DFT results

At the HSE06 hybrid DFT level, Ca4Si3O9(OH)2 (space group Ama2, no. 40) shows a calculated VBM–CBM gap of 6.60 eV. According to r2SCAN with independent particles and HSE06's gap, where absorption reaches 1 per μm, Ag6SbAsS6 (space group R3) (remark: by direct transitions alone, 0.71 eV above the indirect gap) has a photon energy at which the absorption coefficient reaches 1 μm⁻¹ of 2.51 eV. According to r2SCAN+rVV10, CsAgZnTe2 (space group P21/c, no. 14) (temperature: 300) has a r2SCAN Boltzmann-transport lattice thermal conductivity κ_l along the best-conducting direction at room temperature of 0.53 W/(m·K), an isotopically pure average lattice thermal conductivity at room temperature (r2SCAN, BTE) of 0.47 W/(m·K), a 4-phonon to total scattering rate ratio for heat-carrying modes (phonon BTE, r2SCAN, 300 K) of 20 % and a r2SCAN BTE mean free path Λ_50 at 50% thermal conductivity accumulation at room temperature of 19.0 nm. At the r2SCAN+D4 level, LaTeBr (space group Pmmn, no. 59) shows a cell volume per atom of 39.8 A^3/atom. At the r2SCAN, from the optical spectrum level, CaAu6Ge2 (space group P4/mmm, no. 123) shows an ω_p,intra of 5.70 eV. According to HSE06 hybrid DFT, Mg(ClO2)2 (space group C2/c, no. 15) has a calculated VBM–CBM gap of 4.04 eV. According to derived from HSE06 and from r2SCAN's bands with HSE06's correction to the gap (with spin-orbit coupling), CdZnTe2 (space group I-42d, no. 122) has a calculated SOC-corrected band gap of 1.63 eV. According to r2SCAN+rVV10, CdBr2 (space group P63mc) has a theoretical density of 5.24 g/cc, a decomposition energy (negative if stable) of -110 meV atom⁻¹ and a cohesive energy of the solid of 2.48 eV atom⁻¹. In the lab, CdBr2 (R-3m) shows a density of 5192 kg/m³, or 5.192 g/cm³ (298 K) and a cohesive energy of 156.4 kcal/mol (298 K). At the r2SCAN meta-GGA level, cubic perovskite AgZnF3 shows a ΔH_f of -2.00 eV atom⁻¹. At the r2SCAN+rVV10 level, NaTlTeO3 (space group Iba2) shows a cell volume per atom of 17.3 A^3/atom. According to r2SCAN meta-GGA, CaSi2H4I2 (space group C2/m, no. 12) has an electron effective mass m* of 0.38 m0. At the r2SCAN+rVV10 level, Nb2B2O7(C2O4) (space group Cm, no. 8) shows a calculated E_g^dir of 3.86 eV. According to r2SCAN meta-GGA, ReCoP2 (space group P63/mmc, no. 194) has a cell volume per atom of 12.9 A^3/atom. At the r2SCAN meta-GGA level, CaLa4Ti4O15 (space group P-3c1, no. 165) shows a magnetic moment of 0.00 μ_B/atom. According to Boltzmann transport at a constant relaxation time (r2SCAN's bands fitted to HSE06's, with spin-orbit coupling), Sr3NbON3 (space group R3m, no. 160) (temperature: 600, bands: hse06, doping: 21) has a CRTA Seebeck coefficient α at an n-type doping level of 10²¹ cm⁻³ and 600 K of -194 uV/K, an inertial (conductivity) effective mass at 10²¹ electrons/cm³ and 600 K of 2.37 m0, a N_v*K* at 600 K for an electron density of 10²¹ cm⁻³ of 2.7, a maximum n-type power factor at 600 K (τ = 10 fs) of 44.6 μW/(cm K²), a best-axis power factor S²σ at optimal electron doping at 600 K for a relaxation time of 10 fs of 60.3 μW/(cm K²) and a ratio of the maximum n-type power factor along the best axis to the worst-axis power factor at the same carrier concentration and 600 K of 4.4. According to r2SCAN+rVV10, cubic K2SiF6 (remark: without LO-TO splitting) has a highest Γ-point phonon frequency of 734 cm⁻¹. In experiments on it, the highest zone-centre phonon is 722 cm⁻¹ (cubic, powder, infrared and INS).